Computed values

Crystal & Space group & System & Functional & Calculated band gap [eV] & lab value \\
\hline
tetragonal TaRhRu₂ intermetallic & P4/mmm, #123 & - & DFT-PBEsol & 0.00 & - \\
tetragonal BiOI & P4/nmm, #129 & +0.8% biaxial strain in the (001) plane & HSE06@PBE & 2.27 & unstrained BiOI (tetragonal, P4/nmm): band gap 1.83 eV (powder, UV-vis diffuse reflectance) \\
trigonal magnesium zinc telluride (MgZn₂Te₃) & P3m1, #156 & -0.8% biaxial strain in the (11-20) plane & HSE06@PBE & 2.12 & - \\
alpha-V₂O₅ & - & - & DFT-r2SCAN & 2.03 & optical gap 2.31 eV (powder, diffuse reflectance) \\
Sc2PCl & Fmmm & at 3 GPa & AM05 & 0.00 & - \\
cubic perovskite YAlO₃ & - & at 5 GPa & DFT-PBEsol & 2.79 & - \\
θ-Al2O3 & C2/m & -3% biaxial strain in the (001) plane & DFT (LDA) & 5.18 & unstrained Al2O3 (θ, C2/m): band gap 7.4 eV \\
trigonal In₂CS & P3m1, #156 & +2% biaxial strain in the (0001) plane & PBE0 & 1.06 & - \\
trigonal rubidium gold selenide (RbAu₃Se₂) & P3̄m1, #164 & - & DFT-PBEsol & 1.10 & - \\
monoclinic zirconium titanium chloride (ZrTiCl₈) & P2, #3 & +1.5% biaxial strain in the (001) plane, other dimensions held & PBE+D3(BJ) & 2.45 & - \\
trigonal SnGeSi₂O₈ & P3, #143 & - & DFT-r2SCAN & 4.12 & - \\
Si2GeO6 & C2 & - & GW (G0W0@PBEsol) & 7.82 & - \\